{"compound": "SiGe3O8", "space_group": "P3", "method": "PBEsol", "ΔEf [eV per atom]": -1.8}
{"compound": "Heusler LiPd2Ge", "space_group": "Fm-3m", "method": "PET-MAD-S 1.6 (machine-learned potential)", "ΔEf [eV per atom]": -0.6}
{"compound": "ordered NbWS2Te0.5Se1.5", "system": "ultrathin sheet", "method": "PBEsol", "ΔEf [eV per atom]": -0.8}
{"compound": "Ga2CdO4 spinel", "method": "revPBE", "remark": "doubtful: it includes the strain energy of another functional's geometry", "ΔEf [eV per atom]": -1.5, "experiment": "formation enthalpy -1356 kJ/mol (298 K, Kubaschewski's thermochemical tables)"}
{"compound": "orthorhombic PtPd5Ge3", "space_group": "No. 38", "method": "PBE", "ΔEf [eV per atom]": -0.5}
{"compound": "trigonal Ga6P2NAs3", "space_group": "No. 157", "method": "PBE", "ΔEf [eV per atom]": -0.3}
{"compound": "LiSbSeS", "space_group": "Cc", "method": "PBE", "remark": "doubtful: it includes the strain energy of another functional's geometry", "ΔEf [eV per atom]": -0.6}
{"compound": "rhombohedral CdK4As2", "space_group": "No. 166", "method": "PBEsol", "ΔEf [eV per atom]": -0.4}
{"compound": "CrTiCl6", "system": "ultrathin sheet", "method": "PBEsol", "ΔEf [eV per atom]": -1.4}
{"compound": "monoclinic ordered Hf0.5Ti0.5O2", "space_group": "No. 13", "method": "PBE", "ΔEf [eV per atom]": -3.3, "experiment": "HfTiO4 (orthorhombic alpha-PbO2 type, disordered, Pbcn): formation enthalpy -2034 kJ/mol (powder, 298 K, oxide-melt solution calorimetry with tabulated oxide enthalpies)"}
{"compound": "2H-ScCuO2", "method": "SevenNet-l3i5+D3(BJ) (machine-learned potential)", "ΔEf [eV per atom]": -2.4}
{"compound": "MgZnSi2O6", "space_group": "R3", "method": "PBE", "ΔEf [eV per atom]": -2.4}
{"compound": "rhombohedral Pd4NiCo3", "space_group": "No. 166", "method": "SevenNet-0 (machine-learned potential)", "ΔEf [eV per atom]": 0.1}
{"compound": "ordered Sn0.5Ge0.5Te2", "system": "ultrathin sheet", "method": "PBE", "remark": "doubtful: it includes the strain energy of another functional's geometry", "ΔEf [eV per atom]": 0.0}
{"compound": "triclinic ordered In1.25Ga0.75O3", "space_group": "No. 1", "method": "PBE", "ΔEf [eV per atom]": -1.6}
{"compound": "TaNb3N4", "space_group": "Imm2", "method": "PET-MAD-S 1.6 (machine-learned potential)", "ΔEf [eV per atom]": -1.4}
{"compound": "orthorhombic TaCrO4", "space_group": "No. 65", "method": "AM05", "remark": "doubtful: it includes the strain energy of another functional's geometry", "ΔEf [eV per atom]": -2.4}
{"compound": "B20 RuGe", "space_group": "No. 198", "method": "PBE", "ΔEf [eV per atom]": -0.3}
{"compound": "rhombohedral ScSbSe2Te", "space_group": "No. 160", "method": "rev-vdW-DF2", "ΔEf [eV per atom]": -0.9}
{"compound": "rhombohedral ordered LiTa0.5Nb0.5O3", "space_group": "No. 148", "method": "PBEsol", "remark": "doubtful: it includes the strain energy of another functional's geometry", "ΔEf [eV per atom]": -2.8}
{"compound": "tetragonal FeTe", "space_group": "No. 129", "method": "PET-OMat-S (machine-learned potential)", "remark": "doubtful: it includes the strain energy of another functional's geometry", "ΔEf [eV per atom]": 0.0}
{"compound": "tetragonal ordered Sn0.5Ge0.5O2", "space_group": "No. 113", "method": "r²SCAN", "ΔEf [eV per atom]": -1.8}
{"compound": "CrAu4", "space_group": "I4/m", "method": "RPBE", "remark": "doubtful: it includes the strain energy of another functional's geometry", "ΔEf [eV per atom]": 0.0}
{"compound": "monoclinic PdTi3Si4", "space_group": "No. 6", "method": "optB88-vdW", "ΔEf [eV per atom]": -0.5}